compound & symmetry & case & functional & V/N [Å3/atom] & experimental value \\
\hline
tetragonal scheelite BiVO4 & I41/a, No. 88 & uniaxially strained by -3% along [001] & hybrid DFT (HSE06) & 13 & unstrained BiVO4 (Pbcn): volume = 13.51 Å³/atom (diffraction) \\
SnC & P63mc, No. 186 & uniaxially strained by -0.8% along [11-20] & DFT (r2SCAN) & 16 & - \\
Sr2RuCuZn6 & C2/m, No. 12 & +3% biaxial strain parallel to (001) & hybrid DFT (HSE06) & 22 & - \\
Au4Ni & I4/mmm, No. 139 & - & PET-OMat-S (machine-learned potential) & 16 & - \\
SnSe & P4/nmm, No. 129 & - & rev-vdW-DF2 & 28 & SnSe (Fm-3m): volume = 27.27 Å³/atom (diffraction) \\
Cu2ZnGeSe4 & Aem2 & - & DFT-PBEsol & 22 & Cu2ZnGeSe4 (I-42m): volume = 21.73 Å³/atom (diffraction) \\
SiGeO4 & P21/c & - & DFT (r2SCAN) & 9 & - \\
HfTi2Ga4 & Immm & - & DFT (r2SCAN) & 16 & - \\
La6AgAuO12 & C2/m, No. 12 & -1.5% biaxial strain parallel to (001) & DFT-PBEsol & 15 & - \\
NbC & P-6m2, No. 187 & uniaxially strained by +1.6% along [0001] & SevenNet-0 (machine-learned potential) & 12 & unstrained NbC (Fm-3m): volume = 11.16 Å³/atom (diffraction) \\
Ge6Si3C & R3m & - & GFN1-xTB (tight binding) & 21 & - \\
BiS2 & C2/m, No. 12 & - & PET-MAD-S 1.6+D3(BJ) (machine-learned potential) & 24 & - \\
CuAl2-type Cr2B & - & uniaxially strained by +2% along [001] & SevenNet-0 (machine-learned potential) & 9 & unstrained Cr2B (I4/mcm): volume = 9.67 Å³/atom (diffraction) \\
LaAsO4 & I41/amd, No. 141 & -1% biaxial strain parallel to (001) & DFT (r2SCAN) & 15 & - \\
GaAlAs2 & Pmc21, No. 26 & - & HSE12s & 23 & - \\
Ta6PdAu & P4/mmm, No. 123 & - & DFT-PBEsol & 17 & - \\
WV3O8 & Cmmm, No. 65 & - & DFT-PBEsol & 10 & - \\
C18H12CuS12 & P-1, No. 2 & +1.5% biaxial strain parallel to (010) & HSE06+D3(BJ) & 12 & unstrained C18H12CuS12 (P-1): volume = 12.90 Å³/atom (293 K, diffraction) \\
C7H7BrN2S & P-1, No. 2 & - & rVV10 & 12 & volume = 11.90 Å³/atom (100 K, diffraction) \\
HgCd4S2Te3 & R3m, No. 160 & - & DFT-PBEsol & 30 & - \\
CrB & Cmcm, No. 63 & - & hybrid DFT (HSE06) & 8 & volume = 8.55 Å³/atom (diffraction) \\
Ce2O2Cl5 & Cmmm, No. 65 & - & DFT-PBEsol & 26 & - \\
Fe7Co2 & P-3m1, No. 164 & +1% biaxial strain parallel to (0001) & PET-OMat-S (machine-learned potential) & 12 & - \\
MoPtAgAl & F-43m, No. 216 & - & DFT (r2SCAN) & 16 & - \\
SrCuO2 & Cmcm & - & DFT-PBEsol & 14 & - \\
HgMg7S6Se2 & P3m1, No. 156 & - & DFT-PBEsol & 24 & - \\
CaRh3Ge2 & P6/mmm & -3% uniaxial strain along [0001] & hybrid DFT (HSE06) & 17 & - \\
W2N & P-31m & - & OFR2 & 12 & - \\
ZnAl4As4S & R3m, No. 160 & - & DFT (r2SCAN) & 22 & - \\
NaBiTi2O6 & R3, No. 146 & +1.2% biaxial strain parallel to (0001) & DFT (r2SCAN) & 12 & - \\
AgScS2 & P3m1, No. 156 & - & r²SCAN+rVV10 & 21 & - \\
WIr2Co & Cmcm, No. 63 & - & SG4 & 13 & - \\